Sr2IrAuIn4(010) (space group #38), 9.0 Å thick film
functional: DFT (r2SCAN)
work function φ: 3.5 eV

Ti6Ru7Al16 (space group #225), neutral aluminum-on-titanium antisite, 29-atom simulation cell
functional: DFT (r2SCAN)
DOS near EF (about ±0.4 eV): 0.467 states/eV per atom

In2Ga3As4Sb (space group I-4m2), neutral As interstitial, 30-atom cell, from the pure elements
functional: DFT (LDA)
remark: doubtful: it includes the strain energy of another functional's geometry
E_f: 1.9 eV

In2Ga3As3Sb2 (space group #44)
functional: DFT (PBEsol)
lowest q = 0 optical phonon frequency ν_opt (minus sign if imaginary): 37.24 cm-1

Li5NBr2(010) (space group #71), 14.9 Å thick film
functional: DFT (PBEsol)
electron affinity: 1.8 eV

Rb2LiInF6 (space group #225)
functional: RS-DDH
theoretical maximum gap around the Fermi energy: 10.58 eV
theoretical occupied-unoccupied gap: 10.58 eV

InCuHfSe3 (space group Cmcm), neutral In-on-Cu antisite, 36-atom cell, from the pure elements
functional: DFT (PBEsol)
remark: doubtful
E_f: 1.8 eV

Ca2MgCu3As4 (space group P-4m2), Ni substituting for Cu (4-fold site), 1 in 12
functional: AM05
remark: doubtful: it includes the strain energy of another functional's geometry
substitution energy E_sub: 0.0 eV

LaCoPoO6 (space group P312)
functional: DFT (PBEsol)
C33: 169.9 GPa
C44: 56.80 GPa
Poisson's ratio from the Hill-averaged bulk and shear moduli: 0.332
aggregate compressional wave velocity VP: 5.537 km/s
transverse elastic wave velocity in the polycrystal: 2.777 km/s
Debye temperature from elastic wave velocities: 389.4 K

TaRuPt2 (space group #123), tungsten at the tantalum position, on 1 of 8 sublattice sites
functional: vdW-DF3-opt1
DOS near EF (about ±0.4 eV): 0.546 states/eV per atom

GaAl4P2Sb3 (space group Imm2)
functional: hybrid DFT (HSE06)
atomic volume: 25 Å³/atom

Na2LiScCl6 (space group #146), strontium at the sodium position (site 2 of 2), on 1 of 6 sublattice sites
functional: r2SCAN50
theoretical maximum gap around the Fermi energy: 4.854 eV
theoretical occupied-unoccupied gap: 1.594 eV
total spin magnetic moment of the cell: 1 μ_B
max. atomic spin moment ms: 0.801 μ_B

MgCd3STe3(11-20) (space group #160), 8.9 Å thick film
functional: DFT (r2SCAN)
surface energy per unit area: 0.3 J/m2

platinum disulfide (PtS2) (space group #227), (001) surface, 12.5 Å thick film
functional: DFT (r2SCAN)
electron affinity: 5.5 eV

La3YGa4 (space group #123), neutral carbon interstitial, 32-atom simulation cell
functional: SOGGA
DOS near EF (about ±0.4 eV): 0.639 states/eV per atom

Cd3SSe2 (space group #157)
functional: DFT (r2SCAN)
a-axis lattice constant: 7.424 angstrom
unit cell dimension c: 6.988 angstrom

titanium ditelluride (TiTe2) (space group #186), sheet, 1L
functional: PBEsol+DMFT
max. long-lived d moment (PM state): 0.123 μ_B
largest instantaneous d-shell moment m_inst: 1.531 μ_B
quasiparticle mass enhancement factor m*/mb: 1.161

Ag2Cr2TiSe6(10-10) (space group #162), 16.3 Å thick film
functional: HSEsol
remark: doubtful: this k-mesh is coarse for a metal
ionization potential (IP): 5.4 eV

CsAgS3(010) (space group #15), 12.9 Å thick film
functional: SCAN+rVV10
ionization potential (IP): 5.1 eV

Co2CuAl3(110) (space group #123), 6.0 Å thick film
functional: hybrid DFT (HSE06)
theoretical band gap: 0.0 eV

Au5Cu, (010) film, about 8 Å thick ({11-20} on the underlying hexagonal axes), with Ag for the outermost Au
functional: HISS
work function φ: 4.1 eV

CsNa2TaS4(100) (space group #121), 14.4 Å thick film
functional: DFT (PBEsol)
electron affinity: 3.7 eV

HgPb4Se4Te (space group I4mm)
functional: DFT (PBEsol)
remark: doubtful
DOS near EF (about ±0.4 eV): 0.165 states/eV per atom

MgPtIn4(100) (space group #140), 10.3 Å thick film
functional: vdW-DF2
work function φ: 4.3 eV

ordered CdSe0.2Te0.8 (space group #119), phosphorus at the tellurium position (site 2 of 2), on 1 of 12 sublattice sites
functional: WC
theoretical maximum gap around the Fermi energy: 0.538 eV
theoretical occupied-unoccupied gap: 0.000 eV
measured: undoped CdSe0.2Te0.8 (alloy, F-43m): band gap 1.43 eV (photoluminescence)

RbAlS2 (space group Ama2), (110) surface, 5.2 Å film
functional: DFT (PBEsol)
surface energy per unit area: 0.5 J/m2

Th2S2SeH2, Te substituting for Se in a sheet, 1 in 4
functional: HSE12
theoretical maximum gap around the Fermi energy: 4.006 eV
theoretical occupied-unoccupied gap: 4.006 eV

Ca2CoNiN2 (space group #136), carbon at the nitrogen position, on 1 of 8 sublattice sites
functional: r2SCAN+rVV10
remark: doubtful: it includes the strain energy of another functional's geometry
substitution energy E_sub: 2.1 eV

Pd3Au8 (space group #12), neutral palladium-site vacancy (next to 11 Au and 1 Pd), 33-atom simulation cell
functional: r2SCAN+D3(BJ)-ATM
DOS near EF (about ±0.4 eV): 0.300 states/eV per atom

WRuCuNi (space group #47)
functional: DFT (r2SCAN)
density ρ: 13.19 g/cm³
average distance from each atom to its closest neighbor: 2.562 angstrom
mean nearest-neighbour (NN) distance of nickel for a coordination number of 12: 2.631 angstrom
mean nearest-neighbour (NN) distance of copper for a coordination number of 12: 2.631 angstrom

lanthanum vanadate (LaVO4) (space group #14), cadmium at the vanadium position, on 1 of 4 sublattice sites
functional: r2SCAN+D3(BJ)-ATM
total spin magnetic moment of the cell: 3 μ_B
max. atomic spin moment ms: 1.015 μ_B

LiTaRuSi (space group F-43m), neutral Si vacancy, 32-atom cell, from the pure elements
functional: TPSS
remark: doubtful: it includes the strain energy of another functional's geometry
E_f: 5.1 eV